formula	space group	system	lab value	method	remark	result
ordered Ga0.6Al0.4As0.8Sb0.2	Cm, #8	-	-	PBEsol	-	calculated minimum direct band gap 0.665 eV
wurtzite InSb	P63mc	at 1 GPa	InSb (zincblende, F-43m) at ambient pressure: band gap = 0.17 eV (300 K)	HSE06	-	calculated minimum direct band gap 0.444 eV
BaNiO3	P63mc	+2.25% biaxial strain in the (0001) plane, other dimensions held	-	HSE06	-	calculated minimum direct band gap 3.172 eV
HgZn4S3Se2	Imm2	-	-	HSE06	-	calculated minimum direct band gap 1.831 eV
InSbS3	Cmc21, #36	lattice fixed to that of InSbSe3	-	PBEsol0	-	calculated minimum direct band gap 2.350 eV
C14H10Br2	P21/c, #14	-	-	DD-RSH-CAM	-	calculated minimum direct band gap 6.220 eV
AgSbS16F6	C2/c, #15	at p = 0.5 GPa	-	HSE06+D3(BJ)	-	calculated minimum direct band gap 3.716 eV
tetragonal lead(II) titanate	-	+1.5% [110]/[001] shear strain	-	r²SCAN	-	calculated minimum direct band gap 3.154 eV
ordered Ga0.875Al0.125Te0.375Se0.625	P3m1, #156	at p = 8 GPa	-	LDA	doubtful: the gap is so narrow that the bands may be crossed or inverted	calculated minimum direct band gap 0.638 eV
ordered Ba0.5Sr0.5BF5	Imm2, #44	-	-	r2SCANh	-	calculated minimum direct band gap 8.967 eV
GaAlSe3	Cmc21	-	-	B1WC	-	calculated minimum direct band gap 2.713 eV
SrPbMo2O8	I-4, #82	uniaxial strain ∥ [001]: +0.8%	-	HSE06	-	calculated minimum direct band gap 4.741 eV; E(ε) − E(0) 0.140 meV/atom; axial stress under uniaxial loading (tensile positive) 0.571 GPa
SnHg3S4	P-43m, #215	(001) in-plane biaxial strain of +1%	-	HSE06	-	calculated minimum direct band gap 1.628 eV; E(ε) − E(0) 0.627 meV/atom; average in-plane stress (σ_xx + σ_yy)/2 (tensile > 0) 0.361 GPa
In2Al2BP5	Cm, #8	(010) in-plane biaxial strain of -1.2%	-	evGW0@r2SCAN	-	calculated minimum direct band gap 1.583 eV
Li2Al2Se3Te	Pm	on the lattice of In2Al2Se3Te	-	rev-vdW-DF2	-	calculated minimum direct band gap 1.146 eV
Be2SnPbP4	I-4, #82	-	-	optPBE-vdW	-	calculated minimum direct band gap 0.476 eV
C6H5FN2	P-1, #2	-	-	HISS	-	calculated minimum direct band gap 4.934 eV
mercury(II) sulfide	P3m1, #156	-	HgS (cinnabar (alpha), P3121): band gap = 2.1 eV (direct)	HSE06	-	calculated minimum direct band gap 0.411 eV; hole effective mass (harmonic mean over directions) 0.119 m_e
selenious anhydride	Pmc21, #26	(100) in-plane biaxial strain of -0.75%	-	optB88-vdW	-	calculated minimum direct band gap 4.075 eV
LaOBr	P4/nmm	on the lattice of YOBr	unstrained LaOBr (P4/nmm): optical gap = 5.35 eV (powder, diffuse reflectance edge)	vdW-DF-cx	doubtful: it relaxed to a cell whose proportions differ from the given one's by over 8%	calculated minimum direct band gap 3.303 eV
Ca3In2O6	I4/mmm, #139	-	-	RS-DDH	-	calculated minimum direct band gap 4.139 eV; median optical transition energy 9.796 eV
CB4Cl6O	R3m, #160	at p = 0.5 GPa	-	rVV10	-	calculated minimum direct band gap 3.965 eV
CdAuF5	P-1, #2	(001) in-plane biaxial strain of -1.5%	-	CAM-B3LYP	-	calculated minimum direct band gap 7.879 eV
CuGaSi2O6	R3, #146	(0001) in-plane biaxial strain of +1%	-	rSCAN	-	calculated minimum direct band gap 0.831 eV